First-principles data

Formula & Symmetry & System & Functional & Cell volume per atom [Å3/atom] & measured \\
\hline
Al$_4$Ba & I4/mmm & P = 1 GPa & DFT-PBEsol & 22.6 & - \\
GeSi$_2$ & I$\bar{4}$m2 & - & GFN1-xTB (tight binding) & 22.7 & - \\
TiAl$_2$SrO$_6$ & R32 & - & DFT-PBEsol & 10.1 & - \\
perovskite caesium cadmium fluoride & - & [110] axis strained uniaxially by +2% & DFT-PBEsol & 18.0 & - \\
B2 HfCo & - & - & DFT-PBE & 15.9 & volume 15.84 Å³/atom (diffraction) \\
SnAl$_2$SrO$_6$ & Imm2 & P = 3 GPa & PET-MAD-S 1.6 (machine-learned potential) & 10.3 & - \\
In$_4$P$_2$NSb & R3m & (0001) in-plane biaxial strain of +0.5% & WC & 25.5 & - \\
α-cristobalite germanium oxide & P4$_1$2$_1$2 & [110] axis strained uniaxially by +0.5% & DFT (LDA) & 12.9 & unstrained GeO2 (P42/mnm): volume 9.26 Å³/atom (diffraction) \\
Ge$_2$Sb$_2$Se$_2$Te$_3$ & Cm & - & MACE-MPA-0 (machine-learned potential) & 30.6 & - \\
ZrTiO4 & I-4m2 & +1% uniaxial strain along [110] & DFT-PBEsol & 12.8 & - \\
Ir$_3$CoHf$_4$Sb$_4$ & P$\bar{4}$3m & [111] axis strained uniaxially by -3% & DFT-r2SCAN & 19.9 & - \\
cubic perovskite barium titanium oxide & - & P = 4 GPa & rigid-ion Morse (force field) & 12.5 & BaTiO3 (Pm-3m) at ambient pressure: volume 12.87 Å³/atom (diffraction) \\